Calculated properties

Within r²SCAN, BeAg2SnTe4 (space group No. 40) is found to have an E_form of -0.19 eV atom⁻¹.
Mg2PN3 (space group Cmc21) (+1.2% uniaxial strain along [010]) was studied in HSE, where its calculated VBM–CBM gap equals 5.06 eV. Experimentally, unstrained Mg2PN3 (Cmc21) has a band gap of 5.0 eV (powder, diffuse reflectance).
Within GGA-PBEsol, CeCu3B (space group No. 221) (with the lattice vectors of CeRh3B) is found to have an avg. NN distance r_NN of 2.262 Å and a ⟨d⟩ from the Cu site to its 2 NNs of 2.089 Å.
Ru5Pt4 (space group No. 139) (uniaxially strained by +2% along [110]) was studied in r²SCAN, where its volume per atom equals 14.4 Å3/atom.
C20H16Br2 (space group P-1) (+1.6% biaxial strain in the (001) plane) was studied in r²SCAN+rVV10 (remark: doubtful), where its CBM effective mass equals 1.63 m_0.
Sn2Hg2S3Te (space group R3m) was studied in GGA-PBEsol (remark: doubtful: the gap is so narrow that the bands may be crossed or inverted), where its calculated VBM–CBM gap equals 0.09 eV.
Fe3CoNi2 (space group No. 12) was studied in SevenNet-0 (machine-learned potential) (remark: without LO-TO splitting), where its maximum zone-center phonon frequency (no LO-TO splitting) equals 267 cm⁻¹.
CoTi2Se4 (space group No. 12) was studied in BEEF-vdW (remark: doubtful), where its E_form equals -0.87 eV atom⁻¹.
Within MACE-MPA-0 (machine-learned potential), FeCu2 (space group No. 69) (-0.75% (001) biaxial strain) (remark: not the ground state) is found to have a volume per atom of 11.9 Å3/atom.
cubic Laves phase ZrCo2 was studied in MACE-MPA-0 (machine-learned potential), where its E_form equals -0.31 eV atom⁻¹. As measured, it has a formation enthalpy of -107 kJ/mol (298 K, direct synthesis calorimetry).
Within r²SCAN, CdY2Cu2 (space group No. 127) is found to have an average DOS within approximately ±0.2 eV of the Fermi level of 0.844 states/eV per atom.
Within PET-OMAD-S (machine-learned potential), In3Al3As4P2 (space group Cm) is found to have a bulk modulus of 64 GPa.
HfTiAsSb (space group No. 156) (P3m1 configuration, 38% heteroatomic pairs) was studied in r²SCAN-L (remark: doubtful: it includes the strain energy of another functional's geometry), where its energy relative to the P63mc ordering equals -96.52 meV atom⁻¹.
GaAl4N2As3 (space group No. 160) was studied in PET-OMat-S (machine-learned potential), where its min. optical phonon freq. at Γ (imag. as negative) equals 47.67 cm⁻¹.
Within SevenNet-0 (machine-learned potential), Pb2SnHgTe4 (space group No. 166) is found to have a volume per atom of 33.1 Å3/atom.
RuPb2 (space group No. 123) was studied in HSE, where its average DOS within approximately ±0.2 eV of the Fermi level equals 0.359 states/eV per atom and its ⟨v_F⟩ equals 6.320 10⁵ m/s.
Nb2WMo (space group No. 123) was studied in HSE, where its average DOS within approximately ±0.2 eV of the Fermi level equals 0.513 states/eV per atom and its ⟨v_F⟩ equals 8.526 10⁵ m/s.
TiCu6Al (space group No. 25) was studied in HSE, where its calculated VBM–CBM gap equals 0.00 eV.
Within r²SCAN, Rh6Cu3AlIn2 (space group No. 12) is found to have a bulk modulus of 193 GPa.
Within WC, NbIrSi (space group Pnma) is found to have an average DOS within approximately ±0.4 eV of the Fermi level of 0.400 states/eV per atom.
CsRbNiCl5 (space group No. 44) was studied in HSE, where its lattice parameter a equals 7.189 Å, its length of lattice vector b equals 7.389 Å, its length of lattice vector c equals 9.869 Å, its density ρ equals 2.878 g cm⁻³ and its avg. NN distance r_NN equals 2.561 Å.
TiPdGe (space group No. 62) (uniaxially strained by +1% along [001]) was studied in BEEF-vdW (remark: doubtful: the average over energy may be far from the value at the Fermi level itself, and can even change the other way), where its average DOS within approximately ±0.4 eV of the Fermi level equals 0.510 states/eV per atom.
Within HSE, KAu2P (space group No. 122) (-1.5% (001) biaxial strain) (remark: doubtful) is found to have a volume per atom of 31.1 Å3/atom.
Y2RePt3Si4 (space group No. 115) (+4.5% (001) biaxial strain) was studied in r²SCAN, where its calculated VBM–CBM gap equals 0.00 eV.